Simulation summary

Formula	Symmetry	Case	Method	Remark	Result	measured
(102̄) monoclinic intermetallic Pt₂ZnAl surface	P2₁, monoclinic	-	r2SCAN+rVV10	-	work function 5.0 eV	-
orthorhombic intermetallic HfTaCo₅Ni	Immm, orthorhombic	double counting: fixed, kelvin: 600	r2SCAN+DMFT at 600 K with a fixed double counting, paramagnetic	-	paramagnet's gap by DMFT 0.0 eV	-
(113) tetragonal intermetallic BaAu₃Ga₄ surface	P4/mmm, tetragonal	-	r2SCAN	-	work function 3.5 eV	-
L21 Co₂NbAl	-	pair: Al Nb	PET-OMATPES scaled to r2SCAN, in a cluster expansion on structures that the potential relaxed and DFT didn't	-	share of antisites at 1000 K by a learned potential's cluster expansion, scaled to DFT 0.0 %; ordering energy by a learned potential's cluster expansion, scaled to DFT 136 meV per atom	-
tetragonal intermetallic Ta₂WSn	P4/nmm, tetragonal	-	r2SCAN	-	energy of formation 0.1 eV per atom	-
(010) triclinic Sb₃AsO₆ surface	P1̄, triclinic	against: water	HSE06, as a correction to r2SCAN+rVV10	-	ionisation energy by HSE06 6.25 eV; electron affinity by HSE06 3.05 eV	-
CsSc2ThAsTe3	R3m	-	r2SCAN	-	energy of formation -1.4 eV per atom	-
trigonal TaGeSi	P3₂12, trigonal	-	r2SCAN	-	net moment 0.0 μB per atom	-
MgPtSi	Pnma	(210) surface	r2SCAN	-	surface energy 1.2 J/m²	-
hexagonal Ni₆GeSi₂	P6̄2m, hexagonal	-	r2SCAN	-	volume 11 Å³ per atom	-
orthorhombic dipotassium tetrafluoroberyllate	Pnma, orthorhombic	-	PBEsol	-	volume 14 Å³ per atom	volume = 14.41 Å³/atom (diffraction)
orthorhombic Sr₅Zr₃F₂₂ (strontium zirconium fluoride)	P2₁2₁2, orthorhombic	(001) surface	r2SCAN	-	adsorption energy of CO by the try's functional -0.24 eV	-
tetragonal FeAl₂Te (iron aluminum telluride)	P4/nmm, tetragonal	-	r2SCAN	the magnetic order is undecided	largest atomic moment 2.05 μB; magnetisation 0.00 T; size of the spin polarisation at Fermi level 0.00 %; lead of parallel spins over the best other order -3 meV per magnetic atom	-
cubic aluminium	P4₁32, cubic	-	r2SCAN	-	shear modulus 21 GPa; Young's modulus 57 GPa	Al (Fm-3m): Young's modulus = 69 GPa (wire); Al (fcc, Fm-3m): shear modulus = 26.1 GPa (polycrystal)
monoclinic Rb₂GdLuO₄ (rubidium gadolinium lutetium oxide)	P2/m, monoclinic	-	HSE06	-	net moment 0.0 μB per atom	-
hexagonal intermetallic BaPd	P6₃/mmc, hexagonal	compare: structure	PBEsol against the same structure relaxed again	-	energy in PBEsol above the lower structure in its try's report 69 meV per atom	-
(100) monoclinic Cu₅O₄Cl surface	P2₁/m, monoclinic	-	r2SCAN+U+rVV10	-	work function 5.8 eV	-
monoclinic Cu₂CdSiSe₂S₂	C2, monoclinic	-	r2SCAN+rVV10	-	net moment 0.0 μB per atom	-
triclinic Ba₃PtV₄(PO₄)₈	P1, triclinic	-	r2SCAN+U	-	energy above competing phases 32 meV/atom	-
(311) tetragonal intermetallic ZrTaRu₂ surface	P4/mmm, tetragonal	-	r2SCAN	-	work function 3.8 eV	-
tetragonal BiFeO₄ (bismuth iron oxide)	I4₁md, tetragonal	-	r2SCAN+U+rVV10	-	density 7.56 g/cm³; energy above competing phases 47 meV/atom	-
orthorhombic NaCoMnO₄ (sodium cobalt manganese oxide)	Pmmn, orthorhombic	element: Na, temperature: 600, vacancies: 4	PET-OMat corrected by r2SCAN, by classical dynamics	-	log10 of Na's tracer diffusion coefficient (or its upper limit) at 600 K with 4% of its sites empty, in dynamics under a potential corrected by DFT -5.49 cm²/s; log10 of Na's ionic conductivity (or its upper limit) at 600 K with 4% of its sites empty, in dynamics under a potential corrected by DFT -0.48 S/cm; activation energy of Na's diffusion with 4% of its sites empty, in dynamics under a potential corrected by DFT 0.31 eV	-
SiI2	Pnma	(100) surface	r2SCAN+rVV10	-	surface energy 0.1 J/m²	-
(0001) rhombohedral LuZr₂TaPbC₃ surface	R3̄m, rhombohedral	-	r2SCAN	-	surface energy 1.4 J/m²	-
cubic ScTa₃N₆ (scandium tantalum nitride)	Ia3̄, cubic	(111) surface	r2SCAN	-	ionization potential 5.9 eV	-
orthorhombic niobium monoarsenide	Pmmn, orthorhombic	-	r2SCAN	-	volume 17 Å³ per atom	NbAs (I41md): volume = 17.39 Å³/atom (diffraction)
BaAl2As2	P21/c	-	DD-r2SCANH with spin-orbit coupling	-	excess of the least direct gap over the band gap by DD-r2SCANH 0.15 eV	-
rhombohedral LaCo₁₂B₆ (lanthanum cobalt boride)	R3̄m, rhombohedral	-	r2SCAN	-	shear modulus 122 GPa; Young's modulus 306 GPa	-
tetragonal GaSn₂Sb (gallium tin antimonide)	I4̄2d, tetragonal	face: (0 0 1)	a learned potential, on slabs that it relaxed and DFT didn't	-	mean surface energy of the equilibrium shape, from slabs that a learned potential relaxed and DFT didn't 0.68 J/m²; share of the equilibrium shape on its main form of face, from slabs that a learned potential relaxed and DFT didn't 64 %; flatness of the equilibrium shape, from slabs that a learned potential relaxed and DFT didn't 1.04; elongation of the equilibrium shape, from slabs that a learned potential relaxed and DFT didn't 1; sphericity of the equilibrium shape, from slabs that a learned potential relaxed and DFT didn't 0.94; share of the equilibrium shape on {001}, from slabs that a learned potential relaxed and DFT didn't 10 %	-
monoclinic V₅Te₄ (vanadium telluride)	C2/m, monoclinic	-	r2SCAN+rVV10	-	net moment 0.0 μB per atom	-
Sc2Ti5Al13	P4/mmm	(001) surface	r2SCAN	-	surface energy 1.4 J/m²	-
antiperovskite Ba₃SnO	-	-	r2SCAN+rVV10	-	volume 32 Å³ per atom	volume = 32.34 Å³/atom (diffraction)